* tetradymite-type Sb2SeTe2, substitutional P on the Sb site, 1 in 14: HISS theoretical widest gap near the Fermi level 0.606 eV, theoretical gap between filled and empty levels 0.606 eV; vs experiment: undoped Sb2SeTe2 (R-3m): band gap 0.34 eV (296 K, optical transmission)
* (1 1 0) Y2NiZn surface (#225), 12.1 Å film: MS1 (remark: doubtful: it includes the strain energy of another functional's geometry) surface energy 1.10 J/m2
* (1 0 0) Sr2IrO3 surface (#71), 7.3 Å film: HSE density of states within about 0.2 eV of the Fermi level 0.272 states/eV per atom
* MgLa2MnO6 (#148): PBEsol+DMFT largest lasting moment of a d shell in the paramagnet 2.919 μB, largest instantaneous moment of a d shell 3.122 μB
* MgLi2SiS4 (#121): HSE volume 19.9 Å³/atom
* SrCd6ZnAg3 (Amm2): GGA-PBEsol bulk modulus 65 GPa
* (10-11) BaFe2H6 surface (#191), 12.3 Å film: HISS (remark: doubtful: this k-mesh is coarse for a metal) work function 3.23 eV
* (0 1 0) Ta2W2C3Si surface (#12), 6.1 Å film: TM (remark: doubtful: it includes the strain energy of another functional's geometry) surface energy 2.68 J/m2
* La8IrPt5 (#82): r²SCAN+rVV10 energy of formation -1.03 eV/atom
* VRhSb (#216): GGA-PBEsol net moment 0.33 μB/atom
* CaAu5Ga2 (#71): SevenNet-0 (machine-learned potential) energy of formation -0.43 eV/atom
* B2 ruthenium aluminide (#221), substitutional Sn on the Ru site, 1 in 16: optB88-vdW (remark: doubtful: it includes the strain energy of another functional's geometry) substitution energy 1.69 eV
* Sc10Ga3Sb3 (P-62m): LDA density of states within about 0.4 eV of the Fermi level 0.837 states/eV per atom
* CaCuAl (#62): GGA-PBEsol lowest optical phonon at the zone centre (negative if imaginary) 80.54 cm⁻¹
* KEuPdO3 (C2/m): GGA-PBEsol lattice constant a 13.00 Å, lattice constant b 3.901 Å, lattice constant c 7.313 Å, density 6.392 g/cm³, mean distance to the nearest neighbour 2.143 Å, β of the conventional cell 104.5 °
* PaCl4 (I41/amd), (001) surface, 7.5 Å film: r²SCAN largest spin moment on one atom 0.931 μB
* Ga3AlAs4 (P3m1), (11-20) surface, 4.0 Å film: r²SCAN ionization energy 5.81 eV
* LiIrSn4 (Fmmm), Ag substituting for Li, 1 in 4: HSE (remark: doubtful: it includes the strain energy of another functional's geometry) substitution energy 1.29 eV
* FePt2, (10-10) film, about 15 Å thick, with Mn for the outermost Fe: r²SCAN density of states within about 0.2 eV of the Fermi level 0.542 states/eV per atom, spin polarisation near the Fermi level -24.91 %, largest spin moment on one atom 4.211 μB
* TiNi2Al3 (#123), substitutional Mo on the Ti site, 1 in 4: GGA-PBEsol lattice constant a 2.819 Å, lattice constant c 9.776 Å, mean distance from the doped site to its 12 nearest neighbours 2.800 Å, change in volume per atom -0.795 %
* (1 1 0) YScIrNi surface (#216), 9.2 Å film: HSE density of states within about 0.2 eV of the Fermi level 0.435 states/eV per atom
* TaSe2H (R3m): LDA volume 15.9 Å³/atom
* NaLi5Te2F2 (#139): WC (remark: doubtful) hole mass (harmonic mean over directions) 0.355 m_e
* (10-10) La4In3 surface (#148), 8.4 Å film: r²SCAN work function 3.08 eV
* BeZnTeS (Cm): GGA-PBEsol shear modulus (Hill average) 35.62 GPa, Young's modulus (Hill average) 90.78 GPa, highest zone-centre vibration of the computed cell 515.7 cm⁻¹, energy of mixing from BeZnTe2 and BeZnS2 in the R3m structure 60.38 meV/atom, Poisson's ratio (Hill average) 0.274, longitudinal speed of sound in a polycrystal 4.923 km/s
* Sr4Te3 (R-3m), neutral Te vacancy (site 2 of 2), 28-atom cell, Sr-rich: r²SCAN defect formation energy 0.54 eV
* Ba2CrO3F (P4/nmm), (100) surface, 5.9 Å film: HSE mean distance to the nearest neighbour 2.161 Å, distance between the film's outermost nuclei 4.056 Å, shortest distance between two atoms 1.821 Å
* V2MoSe6 (P-1), Ta substituting for Mo, 1 in 4: HSE06+D3(BJ) density of states within about 0.4 eV of the Fermi level 0.233 states/eV per atom
* CdOsF6 (#148), neutral Cd vacancy defect, 32-atom cell, from the pure elements: GGA-PBEsol defect formation energy 1.09 eV
* wurtzite-stannite copper zinc germanium sulfide (#31), substitutional W on the Ge site, 1 in 4: evGW0@r²SCAN theoretical widest gap near the Fermi level 0.927 eV, theoretical gap between filled and empty levels 0.927 eV; vs experiment: undoped Cu2ZnGeS4 (orthorhombic, Pmn21): band gap 2.04 eV
* RhCo (#156): PET-OMat-S (machine-learned potential) shear modulus (Hill average) 100.5 GPa, Young's modulus (Hill average) 256.1 GPa, elastic constant C11 349.2 GPa, elastic constant C12 117.5 GPa, elastic constant C13 102.3 GPa, elastic constant C33 352.9 GPa
* vanadium ditelluride (#160), 2D form, 3 layers: LDA density of states within about 0.2 eV of the Fermi level 0.596 states/eV per atom, spin polarisation near the Fermi level -10.93 %, largest spin moment on one atom 0.819 μB